DFT results

Compound	Space group	System	Theory	Remark	Result	observed
Pd3Ni	I4/mmm	Mn substituting for Ni, 1 in 8	GGA-PBEsol	-	lattice parameter along the a axis 3.797 angstrom; lattice parameter c 7.622 angstrom; avg. dopant–NN distance (12 neighbors) 2.696 angstrom; ΔV/V (per-atom volumes) 0.548 %	-
Y2ScInO	P4/mmm	-	r2SCAN meta-GGA	-	lattice parameter along the a axis 4.801 angstrom; lattice parameter c 4.437 angstrom	-
La₃CoC₄	P1̄	-	GGA-PBEsol	-	lattice parameter along the a axis 3.769 angstrom; unit-cell edge length b 4.292 angstrom; lattice parameter c 8.412 angstrom; calculated density 6.624 g/cm^3; average nearest-neighbor distance ⟨d_NN⟩ 1.882 angstrom; mean separation ⟨d⟩ between cobalt and its 2 closest neighbors 1.794 angstrom	-
RuIn₂	P4/mmm	Cd_In center, 1 in every 16 substituted	r2SCAN meta-GGA	-	lattice parameter along the a axis 4.553 angstrom; lattice parameter c 3.043 angstrom; avg. dopant–NN distance (10 neighbors) 2.987 angstrom; ΔV/V (per-atom volumes) -0.095 %	-
CaWO₄	I4₁/a	-	HSE06 hybrid DFT	-	lattice parameter along the a axis 5.263 angstrom; lattice parameter c 11.40 angstrom; calculated density 6.055 g/cm^3; average nearest-neighbor distance ⟨d_NN⟩ 1.893 angstrom; shortest interatomic contact 1.780 angstrom	a = 5.25, c = 11.4 Å (scheelite), density 6.12 g/cm³ (293 K)
CrPd₁₂Sn₃	P4/mmm	In_Sn center (site 1 of 2), 1 in every 6 substituted	r2SCAN meta-GGA	-	lattice parameter along the a axis 3.989 angstrom; lattice parameter c 15.79 angstrom; avg. dopant–NN distance (12 neighbors) 2.832 angstrom; ΔV/V (per-atom volumes) -0.085 %	-
Al₅N₄As	Cm	-	r2SCAN meta-GGA	-	lattice parameter along the a axis 5.537 angstrom; unit-cell edge length b 16.82 angstrom; lattice parameter c 3.171 angstrom	-
CuI	P-3m1	-	HSE06+D3	-	lattice parameter along the a axis 4.189 angstrom; lattice parameter c 7.363 angstrom; calculated density 5.652 g/cm^3; average nearest-neighbor distance ⟨d_NN⟩ 2.625 angstrom; average interlayer spacing 7.363 angstrom	CuI (F-43m): density 5.63 g/cm³ (298 K); CuI (P-3m1): a = 4.15 Å (nanostructure, high-resolution TEM and selected-area electron diffraction)
ScPd₂Ag	P4/mmm	Cu_Ag center, 1 in every 8 substituted	r2SCAN meta-GGA	-	lattice parameter along the a axis 4.122 angstrom; lattice parameter c 3.787 angstrom; avg. dopant–NN distance (12 neighbors) 2.794 angstrom; ΔV/V (per-atom volumes) -0.956 %	-
monoclinic SnF₂	-	-	GGA-PBEsol	-	lattice parameter along the a axis 12.82 angstrom; unit-cell edge length b 4.966 angstrom; lattice parameter c 13.86 angstrom	a = 13.353, b = 4.907, c = 13.786 Å (diffraction, on the paper's own axes)
CuGeAsTe	R3m	C substituting for As, 1 in 7	r2SCAN meta-GGA	-	lattice parameter along the a axis 4.028 angstrom; lattice parameter c 20.04 angstrom; avg. dopant–NN distance (4 neighbors) 2.034 angstrom; ΔV/V (per-atom volumes) -4.423 %	-
stannite-type Cu₂CdSiTe₄	-	Cr_Cd center, 1 in every 4 substituted	r2SCAN meta-GGA	-	lattice parameter along the a axis 6.160 angstrom; lattice parameter c 11.71 angstrom; avg. dopant–NN distance (4 neighbors) 2.735 angstrom; ΔV/V (per-atom volumes) -0.816 %	-
Ru2RhCoAl4	R3m	Fe substituting for Ru (8-fold site), 1 in 8	r2SCAN meta-GGA	doubtful	lattice parameter along the a axis 4.172 angstrom; lattice parameter c 20.36 angstrom; avg. dopant–NN distance (8 neighbors) 2.609 angstrom; ΔV/V (per-atom volumes) -0.019 %	-
NiAlSn	F4̄3m	-	r2SCAN meta-GGA	-	lattice parameter along the a axis 5.893 angstrom	-
CuAl2-type FeGe₂	-	Cu_Ge center, 1 in every 16 substituted	r2SCAN meta-GGA	-	lattice parameter along the a axis 5.932 angstrom; lattice parameter c 4.874 angstrom; avg. dopant–NN distance (15 neighbors) 2.867 angstrom; ΔV/V (per-atom volumes) -0.511 %	-
MoCo₃Si₄	R3	Al_Si center (next to 6 Co, 1 Mo and 6 Si), 1 in every 16 substituted	r2SCAN meta-GGA	-	lattice parameter along the a axis 6.364 angstrom; lattice parameter c 8.077 angstrom; avg. dopant–NN distance (13 neighbors) 2.655 angstrom; ΔV/V (per-atom volumes) 0.372 %	-
Ca₂AlBiO₆	P2₁/c	Sn_Bi center, 1 in every 4 substituted	r2SCAN meta-GGA	-	lattice parameter along the a axis 5.427 angstrom; unit-cell edge length b 5.548 angstrom; lattice parameter c 9.423 angstrom; avg. dopant–NN distance (6 neighbors) 2.062 angstrom; ΔV/V (per-atom volumes) -0.727 %	-
NbAs₂	C2/m	Zn_As center (8-fold site), 1 in every 24 substituted	r2SCAN meta-GGA	-	lattice parameter along the a axis 9.399 angstrom; unit-cell edge length b 3.427 angstrom; lattice parameter c 7.792 angstrom; avg. dopant–NN distance (8 neighbors) 2.938 angstrom; ΔV/V (per-atom volumes) -0.106 %	-
Ag2InNiF8	P2/m	-	rVV10	-	lattice parameter along the a axis 5.209 angstrom; unit-cell edge length b 6.524 angstrom; lattice parameter c 5.219 angstrom	-
Mn₂Ni₉Sb	P4/mmm	-	GGA-PBEsol	-	lattice parameter along the a axis 3.583 angstrom; lattice parameter c 10.60 angstrom	-
Y3Ir	Pnma	-	r2SCAN meta-GGA	-	lattice parameter along the a axis 7.244 angstrom; unit-cell edge length b 9.291 angstrom; lattice parameter c 6.458 angstrom; calculated density 7.014 g/cm^3; average nearest-neighbor distance ⟨d_NN⟩ 2.796 angstrom; shortest interatomic contact 2.739 angstrom	a = 7.247, b = 9.276, c = 6.404 Å (cementite Fe3C-type orthorhombic, Pnma setting, powder XRD, on the paper's own axes)
5H-CaAlSi	-	Cd_Ca center (site 3 of 3), 1 in every 15 substituted	r2SCAN meta-GGA	-	lattice parameter along the a axis 4.180 angstrom; lattice parameter c 22.01 angstrom; avg. dopant–NN distance (12 neighbors) 3.230 angstrom; ΔV/V (per-atom volumes) -0.035 %	-
Fr₂Zn₂Te₃	C2/m	-	HSE06 hybrid DFT	-	lattice parameter along the a axis 15.19 angstrom; unit-cell edge length b 4.545 angstrom; lattice parameter c 9.665 angstrom; calculated density 5.761 g/cm^3; average nearest-neighbor distance ⟨d_NN⟩ 2.970 angstrom; lattice parameter β (conventional cell) 124.0 deg	-
Ba₂CaTeO₆	Fm3̄m	-	HSE06 hybrid DFT	-	lattice parameter along the a axis 8.399 angstrom; calculated density 6.035 g/cm^3; average nearest-neighbor distance ⟨d_NN⟩ 2.167 angstrom; shortest interatomic contact 1.921 angstrom	a = 8.354 Å (cubic double perovskite (elpasolite type), single crystal, 293 K, single-crystal X-ray diffraction), density 6.04 g/cm³ (perovskite-type, X-ray density)